Simulation summary

Within LDA, Hf2ZrTiSe8 (hafnium zirconium titanium selenide) in P-42m, tetragonal is found to have a lowest optical phonon at the zone centre (negative if imaginary) of -45.88 cm⁻¹. Within PBEsol, Zn2Ga3AlO8 (zinc gallium aluminum oxide) in R-3m, rhombohedral is found to have a formation energy of -2.1 eV per atom. Y3Si6N11 in P4bm (at 1.5 GPa) was studied in PBE, where its lattice constant a equals 9.926 Å, its lattice constant c equals 4.870 Å, its density equals 4.079 g/cm³, its mean distance to the nearest neighbour equals 1.818 Å, its shortest distance from N to its first shell of neighbours equals 1.681 Å and its longest distance from N to its first shell of neighbours equals 1.760 Å. Within r²SCAN, Ta2Nb2AsP3 in Pmm2, orthorhombic (ε_[100] = +1.2%, uniaxial) is found to have an energy relative to the unstrained cell of 1.842 meV/atom and a uniaxial stress, positive in tension of 3.059 GPa. Within GW (G₀W₀@PBE), wurtzite aluminum nitride in P6_3mc, hexagonal (+1.5% axial strain along [11-20] at fixed cross-section) is found to have a calculated smallest direct gap of 5.596 eV. As measured, unstrained AlN (P63mc) has a band gap of 6.3 eV (direct). Within PBE+U, Sr4LaMn5O15 (strontium lanthanum manganese oxide) in C2/m, monoclinic is found to have a formation energy of -2.6 eV per atom. Within HSEsol, CrZn3As2Cl2 in Cmm2, orthorhombic (+6.75% shear deformation between [010] and [001]) is found to have a largest spin moment on one atom of 3.485 μB. Sc2BN3 in P6_3mc, hexagonal was studied in PBEsol, where its hole mass (harmonic mean over directions) equals 2.475 m_e. niobium phosphide in P6_3/mmc, hexagonal was studied in PBEsol, where its volume equals 15 Å³ per atom. Within MEAM (force field), the Mn-Co-Ni compound MnCoNi6 in Pmm2, orthorhombic (ε_[001] = +4.5%, uniaxial) is found to have a volume of 11 Å³ per atom. Within PBE, δ-TiH2 in Fm-3m (at 4.5 GPa) is found to have a volume of 7 Å³ per atom. When TiH2 (Fm-3m) at ambient pressure is measured, the volume is 7.25 Å³/atom (diffraction). Within PBE, Sc4Se3Te3 in P2/m, monoclinic (remark: doubtful: the gap is so narrow that the bands may be inverted) is found to have a hole mass (harmonic mean over directions) of 0.234 m_e. MgSnAs2 (magnesium tin arsenide) in R3m, rhombohedral (ε_[0001] = -1.5%, uniaxial) was studied in PBEsol, where its lattice constant a equals 4.300 Å, its lattice constant c equals 20.45 Å, its density equals 4.454 g/cm³, its mean distance to the nearest neighbour equals 2.571 Å, its shortest distance from Sn to its first shell of neighbours equals 2.536 Å and its longest distance from Sn to its first shell of neighbours equals 2.718 Å. Sr3MgO4 (strontium magnesium oxide) in P4/mmm, tetragonal (in the Ca3MgO4 lattice) was studied in r²SCAN, where its elastic constant C33 equals 450.8 GPa, its elastic constant C44 equals 43.05 GPa, its Poisson's ratio (Hill average) equals 0.334, its longitudinal speed of sound in a polycrystal equals 7.536 km/s, its transverse speed of sound in a polycrystal equals 3.762 km/s and its elastic Debye temperature equals 536.7 K. Within PBEsol, fcc palladium (-3% (110) biaxial strain) is found to have a density of states within about 0.2 eV of the Fermi level of 1.923 states/eV per atom, a mean Fermi velocity of 3.307 10⁵ m/s, an energy relative to the unstrained cell of 19.81 meV/atom and a mean in-plane stress, positive in tension of -7.515 GPa. Within PET-OMat-S (machine-learned potential), the Au-Pb compound Au2Pb in Fd-3m, cubic (-2% (001) biaxial strain) is found to have an energy relative to the unstrained cell of 1.524 meV/atom and a mean in-plane stress, positive in tension of -0.644 GPa.